First-principles data

r²SCAN, averaged at 300 K gives I-Cu2WSe4 an average hole effective mass of 0.89 m_e.

r²SCAN+D4, averaged at 300 K predicts that 2H-MoSe2 [P63/mmc] has an average hole effective mass of 0.89 m_e. Measurements on MoSe2 (P63/mmc) find a hole mass of 0.6 m_e (monolayer, 80 K, micro-ARPES).

a calculation of effective masses (r²SCAN on HSE06's structure, without spin-orbit coupling) predicts that tetragonal ZnSiAs2 [P-42c] has an average hole effective mass of 0.34 m_e, a conduction-band density of states effective mass of 0.18 m_e, an effective electron mass m_n* in the direction of lowest mass of 0.17 m_e, a largest principal value of the conduction-band effective mass tensor of 0.20 m_e, an interband spacing to the next-higher band at the electron band edge of 0.93 eV and a valence-band DOS effective mass of 0.36 m_e.

r²SCAN+rVV10, averaged at 300 K predicts that BaAg2Se2 [Pnma] has an average hole effective mass of 0.57 m_e.

r²SCAN, averaged at 300 K predicts that tetragonal LiBeP [P4/nmm] has an average hole effective mass of 0.39 m_e.

r²SCAN+rVV10, averaged at 300 K predicts that orthorhombic InOBr [Pmmn] has an average hole effective mass of 1.18 m_e.

r²SCAN, averaged at 300 K predicts that monoclinic NaLiZnO2 [C2/m] has an average hole effective mass of 1.92 m_e.

a calculation of effective masses (r²SCAN on HSE06's structure, without spin-orbit coupling) gives orthorhombic ZnAlAsSe [Pmm2] an average hole effective mass of 0.41 m_e, a conduction-band density of states effective mass of 0.18 m_e, an effective electron mass m_n* in the direction of lowest mass of 0.15 m_e, a largest principal value of the conduction-band effective mass tensor of 0.23 m_e, an interband spacing to the next-higher band at the electron band edge of 0.83 eV and a valence-band DOS effective mass of 1.50 m_e.

r²SCAN, averaged at 300 K gives monoclinic NaLi4ReO6 [C2] an average hole effective mass of 4.45 m_e.

r²SCAN, averaged at 300 K gives ThO2 [Fm-3m] an average hole effective mass of 1.30 m_e.

r²SCAN, averaged at 300 K gives tetragonal Cu2HgSiSe4 [I-42m] an average hole effective mass of 0.77 m_e.

r²SCAN+rVV10, averaged at 300 K gives monoclinic Bi3SBr3 [C2/m] an average hole effective mass of 0.82 m_e.

r²SCAN+rVV10, averaged at 300 K gives cubic ZnIn2S4 [Fd-3m] an average hole effective mass of 1.53 m_e.

r²SCAN+D4, averaged at 300 K predicts that rhombohedral YGeTe3 [R-3] has an average hole effective mass of 0.69 m_e.

r²SCAN+D4, averaged at 300 K gives Ga2PSCl [Pmn21] an average hole effective mass of 0.40 m_e.

r²SCAN, averaged at 300 K predicts that perovskite YGaO3 has an average hole effective mass of 3.79 m_e.

r²SCAN, averaged at 300 K gives Ba3WO6 [Fm-3m] an average hole effective mass of 3.53 m_e.

r²SCAN, without spin-orbit coupling, averaged at 300 K predicts that tetragonal RbIn4Br5 [P4/mmm] has an average hole effective mass of 0.64 m_e.

a calculation of effective masses (r²SCAN on HSE06's structure, without spin-orbit coupling) predicts that rhombohedral InGeTe3 [R-3] has an average hole effective mass of 0.778 m_e, a conduction-band density of states effective mass of 0.15 m_e, an effective electron mass m_n* in the direction of lowest mass of 0.11 m_e, a largest principal value of the conduction-band effective mass tensor of 0.325 m_e, an interband spacing to the next-higher band at the electron band edge of 0.51 eV and a valence-band DOS effective mass of 4.082 m_e.

r²SCAN+rVV10, averaged at 300 K predicts that rhombohedral BaTeO3 [R3m] has an average hole effective mass of 1.20 m_e.

a calculation of effective masses (r²SCAN on HSE06's structure, without spin-orbit coupling) predicts that rhombohedral Lu2Cu2HgSe5 [R3m] has an average hole effective mass of 0.981 m_e, a conduction-band density of states effective mass of 0.167 m_e, an effective electron mass m_n* in the direction of lowest mass of 0.156 m_e, a largest principal value of the conduction-band effective mass tensor of 0.238 m_e, an interband spacing to the next-higher band at the electron band edge of 0.63 eV and a valence-band DOS effective mass of 1.754 m_e.

r²SCAN, averaged at 300 K predicts that monoclinic CuIn2Ge2P5 [C2] has an average hole effective mass of 0.31 m_e.

r²SCAN+rVV10, averaged at 300 K gives AgZn2InTe4 [I-42m] an average hole effective mass of 0.48 m_e.

r²SCAN+D4, averaged at 300 K predicts that tetragonal AgCuI2 [P-4m2] has an average hole effective mass of 0.91 m_e.

r²SCAN+D4, averaged at 300 K predicts that monoclinic BiSbI4Cl2 [C2/m] has an average hole effective mass of 0.93 m_e.

r²SCAN+rVV10, averaged at 300 K predicts that trigonal BaAg2Te2 [P-3m1] has an average hole effective mass of 0.42 m_e.

r²SCAN+rVV10, averaged at 300 K gives cubic ordered CsMg0.5Hg0.5Br3 [Fm-3m] an average hole effective mass of 1.95 m_e.

a calculation of effective masses (r²SCAN on HSE06's structure, without spin-orbit coupling) gives orthorhombic Ag2PdO2 [Immm] an average hole effective mass of 0.63 m_e, a conduction-band density of states effective mass of 0.57 m_e, an effective electron mass m_n* in the direction of lowest mass of 0.43 m_e, a largest principal value of the conduction-band effective mass tensor of 0.74 m_e, an interband spacing to the next-higher band at the electron band edge of 2.09 eV and a valence-band DOS effective mass of 2.31 m_e.

r²SCAN, averaged at 300 K predicts that monoclinic CuGaSi2As4 [Pc] has an average hole effective mass of 0.58 m_e.

r²SCAN, averaged at 300 K predicts that cubic Cs2TlSbI6 [Fm-3m] has an average hole effective mass of 0.14 m_e.

r²SCAN+rVV10, averaged at 300 K gives trigonal CsGeIBr2 [P3_1] an average hole effective mass of 0.18 m_e.

r²SCAN, averaged at 300 K predicts that brannerite-type ZnV2O6 has an average hole effective mass of 1.51 m_e.